Computed values

monoclinic N4Ru2TaZr in No. 10 | r2SCAN | average Ru-site bond length (6 nearest neighbors) 2.185 angstrom
monoclinic Ba2In2O5 in No. 12 | r²SCAN+D3(BJ) | cell volume per atom 16.9 A^3/atom [measured: Ba2In2O5 (Ima2): volume 16.97 Å³/atom (diffraction)]
orthorhombic MgSb2Sr2 in No. 36, under uniaxial strain of -2.4% in the [001] direction | HSE06 | longest center-to-vertex distance in the Sb coordination polyhedron 3.467 angstrom | average transverse strain 0.610 %
monoclinic AlCu2GaSe2Te2 in No. 5 | PBEsol+D3(BJ) | cell volume per atom 23.3 A^3/atom
cubic Hf3Rh in No. 225 | PET-OMat-S (machine-learned potential) | vL (polycrystal) 3.372 km s⁻¹ | S-wave velocity of the polycrystalline material 1.342 km s⁻¹ | Debye temperature from elastic constants 168.8 K
Au2HgSiTe4 in I-42m | PBEsol | lowest optical phonon frequency at Γ (imaginary shown as negative) 16.50 cm-1
Ga2Al2PAs3 in Fmm2, -1.5% biaxial strain in the (001) plane | B1WC | calculated energy band gap 1.94 eV
Ba2Sb2Se5 in P21/c | r2SCAN | avg. 1NN shell distance (Se site) 2.679 angstrom
CsRbHOCl in P1 | PBEsol (remark: without LO-TO splitting) | highest phonon wavenumber at q = 0 (without LO–TO splitting) 3645 cm-1
trigonal Br3Cs2K in No. 164 | PET-MAD-S 1.6 (machine-learned potential) (remark: without LO-TO splitting) | highest phonon wavenumber at q = 0 (without LO–TO splitting) 128 cm-1
Ba2NiPt2 in P-3m1 | r2SCAN | cell volume per atom 32.1 A^3/atom
W2Ru2CN in Imm2 | PBEsol | lowest optical phonon frequency at Γ (imaginary shown as negative) -67.19 cm-1
CrAlS3 in Cmc21 | optPBE-vdW | max. atomic spin moment ms 2.896 Bohr magnetons
tetragonal Ir2PtTi3 in No. 123, ε_biax = -2.4% in the (001) plane | HISS+SOC | N(E) within ~0.2 eV of EF 0.494 states/eV per atom | strain energy per atom 25.29 meV/atom | mean in-plane stress σ∥ (positive = tensile) -12.24 GPa
monoclinic SbSc4Te4 in No. 12, under uniaxial strain of -2% in the [001] direction | r2SCAN | N(E) within ~0.2 eV of EF 0.343 states/eV per atom | strain energy per atom 2.263 meV/atom | stress along the uniaxial loading direction (positive for tension) -1.321 GPa
InGaN2 in P3m1 | PBEsol | calculated energy band gap 0.30 eV [measured: In0.5Ga0.5N (alloy, wurtzite, P63mc): band gap 1.75 eV (film, 295 K, optical absorption)]
orthorhombic Ag2Cl3Na in No. 71 | r2SCAN | calculated energy band gap 1.69 eV
tetragonal Bi2Mg2Sr in No. 139, ε_biax = -1% in the (001) plane | PBEsol | strain energy per atom 1.190 meV/atom | mean in-plane stress σ∥ (positive = tensile) -0.618 GPa
orthorhombic AlIn4P3Sb2 in No. 44, P = 8 GPa | HSE06 | calculated smallest direct gap 1.088 eV
orthorhombic Hg3S2Se in No. 71 | r2SCAN | Debye temperature from elastic constants 163.1 K
rhombohedral Al2B2BaO7 in No. 155 | HSE06 | calculated smallest direct gap 4.234 eV [measured: optical gap 6.19 eV]
trigonal SSe2Sr3 in No. 164 | PBEsol | calculated smallest direct gap 2.608 eV
orthorhombic BHf4N in No. 65 | PBEsol | incompressibility 174 GPa
cubic Na8SSe3 in No. 221 | GW (G₀W₀@r²SCAN) | calculated energy band gap 3.98 eV
Cd3STeSe in Cm | PBEsol+D3(BJ) (remark: doubtful: it includes the strain energy of another functional's geometry) | mixing energy relative to Cd3STe2 and Cd3SSe2 in the P3m1 structure 3.068 meV/atom
Sr4Au4As3P in Imm2, -1% biaxial strain in the (001) plane | MACE-MPA-0 (machine-learned potential) | strain energy per atom 1.056 meV/atom | mean in-plane stress σ∥ (positive = tensile) -0.644 GPa
Pb3MgSe4 in R-3m | PBEsol (remark: doubtful) | κL (⊥ c, 300 K) 0.980 W/m-K | κL along the c axis at 300 K 1.194 W/m-K
Cu3PtNi2 in P3m1 | PET-OMat-S (machine-learned potential) (remark: without LO-TO splitting) | highest phonon wavenumber at q = 0 (without LO–TO splitting) 276 cm-1
rhombohedral Cd5Se3Te2 in No. 160, under uniaxial strain of -0.75% in the [0001] direction | HSE06 | calculated energy band gap 1.02 eV [measured: CdSe0.6Te0.4 (hexagonal, P63mc): band gap 1.55 eV (film, optical absorption)]
monoclinic Cu2Ga2STe3 in No. 5, ε_biax = -1% in the (001) plane | PET-MAD-S 1.6 (machine-learned potential) | cell volume per atom 24.7 A^3/atom
tetragonal AsMgNaO4 in No. 82, P = 20 GPa | optB88-vdW | lowest optical phonon frequency at Γ (imaginary shown as negative) 211.3 cm-1
gamma-O3W, ε = +3% along [010], all other strain components zero | PBEsol (remark: without LO-TO splitting) | highest phonon wavenumber at q = 0 (without LO–TO splitting) 1051 cm-1